Calculated properties

r2SCAN meta-GGA run on A15 Nb3Sn finished: mean atomic volume = 18.7 Å³/atom [experiment: volume = 18.33 Å³/atom (diffraction)]
LAK run on spinel ZnGa2O4 [Fd-3m, #227] finished: mean atomic volume = 10.6 Å³/atom
LAK run on TaCl4 [C2/m, #12] finished: mean atomic volume = 24.9 Å³/atom [experiment: volume = 24.57 Å³/atom (diffraction)]
BLYP run on Ba3InS4Cl [I4/mcm, #140] finished: mean atomic volume = 30.7 Å³/atom [experiment: volume = 27.93 Å³/atom (296 K, diffraction)]
BLYP run on KZn4(BO3)3 [P2/c, #13] finished: mean atomic volume = 13.7 Å³/atom [experiment: volume = 12.70 Å³/atom (diffraction)]
r²SCANh run on α-Sr3(PO4)2 [R-3m] finished: mean atomic volume = 12.7 Å³/atom [experiment: volume = 12.76 Å³/atom (diffraction)]
r²SCAN0 run on PdGa [P213] finished: mean atomic volume = 14.5 Å³/atom [experiment: volume = 14.68 Å³/atom (295 K, diffraction)]
AM05 run on SmRh2 [Fd-3m, #227] finished: mean atomic volume = 17.5 Å³/atom [experiment: volume = 17.86 Å³/atom (diffraction)]